monoclinic AgSeO2F (P21/m)
functional: PBEsol+D3
remark: doubtful: it includes the strain energy of another functional's geometry
energy of formation: -0.78 eV per atom

PtFe15 (Pm-3m)
functional: AM05
remark: doubtful: it includes the strain energy of another functional's geometry
energy of formation: -0.01 eV per atom

CdHgZn2Te4 (Cm)
functional: r²SCAN
energy of formation: -0.45 eV per atom

hexagonal CaAg2 (P6/mmm)
functional: MS2
energy of formation: -0.20 eV per atom
lab value: CaAg2 (KHg2 type, Imma): formation enthalpy = -72.31 kJ/mol (solution calorimetry)